Calculations on TlGaTe2 (No. 15) with HSE06 yield a theoretical energy gap of 1.4 eV. When TlGaTe2 (I4/mcm) is measured, the band gap is 0.84 eV (thermal gap from electrical transport).
With HSE06, we obtain for KLaS2 (No. 166) a theoretical energy gap of 3.5 eV. In experiments on KLaS2 (R-3m), the band gap is 3.82 eV (doped, band edge in photoluminescence excitation).
With PBEsol, we obtain for HgIn2GeP4 (P-42m) a theoretical energy gap of 0.0 eV.
With r2SCAN, we obtain for Sc2Zr7N10 (No. 194) a theoretical energy gap of 0.0 eV.
With DD-RSH-CAM, we obtain for LiSiON (No. 29) a theoretical energy gap of 8.9 eV.
With HSE06, we obtain for BaScO2F (No. 123) a theoretical energy gap of 4.8 eV.
With r2SCAN, we obtain for WPd8 (I4/mmm) a theoretical energy gap of 0.0 eV.
With HSE06, we obtain for BaCu6CdIn6O14 (R-3) a theoretical energy gap of 1.7 eV.
Calculations on LiAlB8 (No. 31) with HSE06 yield a theoretical energy gap of 0.0 eV.
With HSE06, we obtain for Ba6PdTi23O54 (No. 6) a theoretical energy gap of 3.2 eV.
With HSE06, we obtain for Ga2Te3 (No. 9) a theoretical energy gap of 1.4 eV. Measurements on Ga2Te3 (sphalerite type, F-43m) find a band gap of 1.1 eV.
With HSE06, we obtain for Sn2TeI2 (No. 166) a theoretical energy gap of 1.3 eV.
Calculations on MgIn2S4 (Fd-3m) with an optimally tuned hybrid with spin-orbit coupling yield a theoretical energy gap of 3.2 eV.
Calculations on PbThO4 (P2/c) with HSE06+D3 yield a theoretical energy gap of 3.1 eV.
With HSEsol, we obtain for CuZn23Mo7TcN32 (No. 8) a theoretical energy gap of 1.9 eV.
Calculations on PtSb2(PO4)2(P2O7)2 (No. 148) with HSE06 yield a theoretical energy gap of 2.5 eV.
With HSE06, we obtain for Sr2YPaO6 (No. 14) a theoretical energy gap of 5.5 eV.
Calculations on Cs2AuSi (No. 121) with HSE06 yield a theoretical energy gap of 1.2 eV.
Calculations on Fe2TcIn (No. 139) with r2SCAN yield a theoretical energy gap of 0.0 eV.
With HSE06, we obtain for Al4Si3O12 (No. 122) a theoretical energy gap of 7.5 eV.
Calculations on α-AgSO4 (No. 15) with r2SCAN+rVV10 yield a theoretical energy gap of 0.5 eV.
Calculations on CsGaSe2-mC64 with HSE06 yield a theoretical energy gap of 2.9 eV.
Calculations on ScIr7 (No. 225) with r2SCAN yield a theoretical energy gap of 0.0 eV.
With r2SCAN+rVV10, we obtain for Sr2BiO4 (Pbam) a theoretical energy gap of 0.0 eV.
With HSE06+D3, we obtain for Bi2OSe2 (No. 129) a theoretical energy gap of 1.0 eV.
With PBEsol, we obtain for PdHf8C4Br8 (No. 156) a theoretical energy gap of 0.0 eV.
Calculations on Na4Li3Ba8AgTe8F8 (No. 111) with r2SCAN+rVV10 yield a theoretical energy gap of 3.0 eV.
Calculations on Ta2Nb4SbS7 (No. 6) with r2SCAN yield a theoretical energy gap of 0.0 eV.
With r2SCAN, we obtain for Na2GeO3 (P31) a theoretical energy gap of 3.4 eV.
Calculations on Li11ScZr4Nb4Te8O48 (P1) with r2SCANh yield a theoretical energy gap of 2.5 eV.
Calculations on Cd2Sn2TeI6 (P-3m1) with r2SCAN+rVV10 yield a theoretical energy gap of 1.1 eV.
Calculations on Tl2ZrTeO6 (R3) with r2SCAN yield a theoretical energy gap of 2.4 eV.